According to PBEsol, Cu12InGaSn2 (P-6m2) has a calculated VBM–CBM gap of 0.00 eV.
According to PBEsol, the (112̄0) face of SrPtO₃ (No. 148) (5.5 Å thick) has a calculated VBM–CBM gap of 0.00 eV.
According to HSE06, the (110) face of Hf₅In (No. 123) (4.4 Å thick) has a calculated VBM–CBM gap of 0.00 eV.
At the HISS+SOC level, Zr₄AgZn (No. 123) shows a calculated VBM–CBM gap of 0.00 eV.
At the HSE06 level, Ba2ScO4 (I4/mmm) shows a calculated VBM–CBM gap of 0.00 eV.
According to HSE06, the (100) face of LaY₂Sc₂ (No. 127) (9.1 Å thick) has a calculated VBM–CBM gap of 0.00 eV.
At the PBEsol level, Mg₃Pd₄As (No. 12) shows a calculated VBM–CBM gap of 0.00 eV.
When GeO2 (rutile, P42/mnm) is measured, the band gap is 4.68 eV. At the sX-LDA level, cristobalite-type germanium(IV) oxide (No. 92) shows a calculated VBM–CBM gap of 5.33 eV.
According to HSE06, the (010) face of Sr₂SnO₂S₂ (No. 12) (9.5 Å thick) has a calculated VBM–CBM gap of 2.64 eV.
At the r2SCAN level, a 2D sheet of ordered GaTe₀.₅S₀.₅ shows a calculated VBM–CBM gap of 1.83 eV.
According to r2SCAN, Pb₂VO₄ (No. 139) has a calculated VBM–CBM gap of 0.00 eV.
At the HISS level, Cu₂SnBr₆ (No. 148) shows a calculated VBM–CBM gap of 2.12 eV.
At the HSE06 level, the (110) face of Sr₃Cu₂In₄ (No. 12) (8.6 Å thick) shows a calculated VBM–CBM gap of 0.00 eV.
According to BEEF-vdW, V₅MnRu₄ (No. 123) has a calculated VBM–CBM gap of 0.00 eV.
At the HISS level, the (112̄0) face of RaGaAs (No. 156) (13.1 Å thick) shows a calculated VBM–CBM gap of 0.43 eV.
At the LDA level, YMnNiGe₂ (No. 119) shows a calculated VBM–CBM gap of 0.00 eV.
At the PBEsol level, Pt₂CuZn (No. 166) shows a calculated VBM–CBM gap of 0.00 eV.
At the rVV10+SOC level, the (101̄1) face of hexalithium uranate (No. 166) (10.3 Å thick) shows a calculated VBM–CBM gap of 1.92 eV.
At the vdW-DF2 level, the (100) face of W₂RuSe₄ (No. 2) (13.1 Å thick) shows a calculated VBM–CBM gap of 0.56 eV.
According to DD-r2SCANH, Sb2Te2O7 (C2/m) has a calculated VBM–CBM gap of 4.24 eV.
At the HSE06 level, the (110) face of TiWCr₂N₂ (No. 99) (4.1 Å thick) shows a calculated VBM–CBM gap of 0.00 eV.
At the EV93 level, a (100) surface slab of TaNb₂W₂Mo (thickness: approx. 10 Å, indexing: ordered cell, substitution: Al for outermost Mo) shows a calculated VBM–CBM gap of 0.00 eV.
According to HSEsol, IrCo₃Ni (No. 8) has a calculated VBM–CBM gap of 0.00 eV.
Experimentally, bulk Ag (Fm-3m) has a band gap of 0 eV (a metal, no gap). At the HISS level, the (311) face of metallic silver (15.9 Å thick) shows a calculated VBM–CBM gap of 0.00 eV.
At the HSE06 level, the (100) face of Ba₂AuSe (No. 59) (9.1 Å thick) shows a calculated VBM–CBM gap of 0.00 eV.
At the HISS+SOC level, the (110) face of TiIrCuAl (No. 216) (4.3 Å thick) shows a calculated VBM–CBM gap of 0.00 eV.
At the r2SCAN+D3(BJ) level, the (110) face of Zr₄CN₃ (No. 123) (11.5 Å thick) shows a calculated VBM–CBM gap of 0.00 eV.
At the PBEsol level, V₂CrPd (No. 40) shows a calculated VBM–CBM gap of 0.00 eV.
According to TPSS, RbTlI₂ (No. 166) has a calculated VBM–CBM gap of 3.38 eV.
At the r2SCAN+rVV10 level, the (010) surface of PtNi2Ag3O6 (C2/m) (13.5 Å film) shows a calculated VBM–CBM gap of 0.00 eV.
At the HSE06 level, the (101) face of Sc₂Rh₄Pt₂B (No. 139) (4.6 Å thick) shows a calculated VBM–CBM gap of 0.00 eV.
According to HSE06, the (110) surface of Ba4CaZn (P4/mmm) (8.7 Å film) has a calculated VBM–CBM gap of 0.00 eV.